Na4FeO3 (Cc): theory against experiment

Volume. Calculations give 14.73 Å³/atom with r2SCAN+U, 15.47 Å³/atom with PBE+U, 14.65 Å³/atom with DFT-r2SCAN, 14.82 Å³/atom with DFT-PBEsol and 15.47 Å³/atom with PET-OMat-S (machine-learned potential). In the lab it is 14.99 Å³/atom (diffraction).

Density. Calculations give 2.75 g/cm³ with DFT-r2SCAN and 2.76 g/cm³ with r2SCAN+U. In the lab it is 2.75 g/cm³ (single crystal).

Formation energy. Calculations give -1.522 eV/atom with r2SCAN+U, -1.551 eV/atom with PBE+U and -1.422 eV/atom with DFT-r2SCAN. Measurements give -1206 kJ/mol, or -1.563 eV/atom (formation enthalpy, 298 K, acid solution calorimetry).